First-principles data

## CuF₆Mn₂ [#60]
r²SCAN+U results
shear modulus: 25 GPa
Young's modulus: 68 GPa

## BaBrSb [#62]
DFT (r2SCAN) results
magnetic moment: 0.00 μB per atom

## NaCl3 [Pm-3n]
DFT (r2SCAN) results
volume: 20.4 Å³ per atom

## (C₁₂H₈Cl)Cl [#2]
r²SCAN+D4 results
volume: 10.8 Å³ per atom
measured: volume 10.75 Å³/atom (125 K, diffraction)

## Ge₂MnNdNi [#119], double counting: fixed, kelvin: 600
PBEsol+DMFT at 600 K with a fixed double counting, paramagnetic results
remark: 4f levels left out; 4f moments left out
paramagnet's gap by DMFT: 0.0 eV
paramagnet's largest lasting local moment along one axis by DMFT: 3.1 μB
largest instantaneous local moment along one axis by DMFT: 3.37 μB

## Br₆CuInNa₂ [#146]
r²SCAN+rVV10 results
volume: 27.9 Å³ per atom

## IMnO₆Rb [#149]
DFT (r2SCAN) results
formation energy: -1.24 eV per atom

## Ta4GeAs3 [Pmmn], no spin
DFT (r2SCAN) results
density: 12.10 g/cm³
cohesive energy: 5.91 eV/atom
states at Fermi level: 0.39 per eV per atom

## ScCo2 [Fd-3m]
DFT (PBE) results
magnetic moment: 0.59 μB per atom

## Cl₄CsW [#63]
r²SCAN+U+rVV10 results
magnetic moment: 0.00 μB per atom

## Co₂Cu₃Rb₃S₆ [#5]
DFT (r2SCAN) results
volume: 21.4 Å³ per atom

## BaBiAlS4 [P21/c], compare: mixture
DFT (PBEsol) results
volume in PBEsol: 25.04 Å³ per atom
formation energy in PBEsol: -1.187 eV per atom

## BiLaO₆Ra₂ [#225]
DFT (r2SCAN) results
volume: 17.7 Å³ per atom

## CaMnF5 [C2/c]
r²SCAN+U results
swelling on filling with Li: 1.6 %
mean voltage on filling with Li: 3.51 V
mean binding energy of Li in the voids: 3.51 eV per atom
Li atoms taken up per formula unit: 0.5
energy above rivals once filled with Li: 53 meV per atom

## Mg2Rh3Ga [P-3m1]
DFT (r2SCAN) results
volume: 14.1 Å³ per atom

## Cs2MgGe4 [F-43m]
DFT (r2SCAN) results
magnetic moment: 0.00 μB per atom